DFT results

| formula | space group | case | observed | method | result |
|---|---|---|---|---|---|
| L10 CuNi | P4/mmm | ε_[100] = +2%, uniaxial | - | PBEsol | frequency of the lowest Γ-point optical mode (negative values denote imaginary frequencies) 204.3 cm-1 |
| cubic BaZrO3 | Pm-3m | - | - | revPBE | frequency of the lowest Γ-point optical mode (negative values denote imaginary frequencies) 89.42 cm-1 |
| hafnium monosilicide (HfSi) | Cmmm | keeping the TiSi lattice | - | PBEsol | frequency of the lowest Γ-point optical mode (negative values denote imaginary frequencies) 176.8 cm-1 |
| GaAl4As5 | Imm2 | +1% uniaxial strain along [001] | - | LDA | frequency of the lowest Γ-point optical mode (negative values denote imaginary frequencies) 66.81 cm-1; average high-frequency dielectric constant 10.22; directionally averaged long-wavelength refractive index 3.197 |
| ZnGeN2 | R3m | +2% uniaxial strain along [0001] | - | PET-OMAD-S+D3(BJ) (machine-learned potential) | frequency of the lowest Γ-point optical mode (negative values denote imaginary frequencies) 111.7 cm-1 |
| lead(II) oxide (PbO) | - | isolated sheet, uniaxial Δa/a0 = +2%, with a the shortest lattice vector | - | SevenNet-0+D3(BJ) (machine-learned potential) | frequency of the lowest Γ-point optical mode (negative values denote imaginary frequencies) -65.78 cm-1 |
| zinc-blende boron phosphide | - | uniaxial [111] strain of -4.5%, laterally clamped | unstrained BP (zincblende, F-43m): electronic permittivity = 8.6 | PBEsol | frequency of the lowest Γ-point optical mode (negative values denote imaginary frequencies) 832.0 cm-1; average high-frequency dielectric constant 9.393 |
| Pb2ZrTiO6 | I4mm | +2.4% uniaxial strain along [001] | PbZr0.5Ti0.5O3 (alloy, P4mm): refractive index = 2.54 (film, ellipsometry at 633 nm); PbZr0.5Ti0.5O3 (perovskite, P4mm): electronic permittivity = 5.64 (film, spectroscopic ellipsometry) | PBEsol | frequency of the lowest Γ-point optical mode (negative values denote imaginary frequencies) 14.57 cm-1; average high-frequency dielectric constant 6.699; directionally averaged long-wavelength refractive index 2.588; Δn (ne − no) -0.075 |
| YIn2AlN4 | I4/mmm | - | - | PET-OMAD-S (machine-learned potential) | frequency of the lowest Γ-point optical mode (negative values denote imaginary frequencies) -289.3 cm-1 |
| Co3ZnN | Pm-3m | - | - | PBE | frequency of the lowest Γ-point optical mode (negative values denote imaginary frequencies) 158.0 cm-1 |
| Pb4Te3Se | Pm-3m | on the lattice of Ba4Te3Se | - | PBEsol | frequency of the lowest Γ-point optical mode (negative values denote imaginary frequencies) -88.63 cm-1 |
| ordered Cd0.25Hg0.25Zn0.5S | P3m1 | (0001) plane strained biaxially by +1.2% | - | Stillinger-Weber (force field) | frequency of the lowest Γ-point optical mode (negative values denote imaginary frequencies) 46.67 cm-1 |
| TiSiC2 | P63mc | uniaxial [1-100] strain of -4.5%, laterally clamped | - | SevenNet-l3i5 (machine-learned potential) | frequency of the lowest Γ-point optical mode (negative values denote imaginary frequencies) 70.31 cm-1 |
| Zr3Ge3N8 | C2 | - | - | SevenNet-l3i5 (machine-learned potential) | frequency of the lowest Γ-point optical mode (negative values denote imaginary frequencies) 75.02 cm-1 |
| ordered Si0.5Ge0.25Sn0.25 | P-4m2 | (001) plane strained biaxially by -2% | - | PET-MAD-S 1.6 (machine-learned potential) | frequency of the lowest Γ-point optical mode (negative values denote imaginary frequencies) 83.90 cm-1 |
| Hf3MoN2 | Cc | - | - | PET-OMat-S (machine-learned potential) | frequency of the lowest Γ-point optical mode (negative values denote imaginary frequencies) 97.09 cm-1 |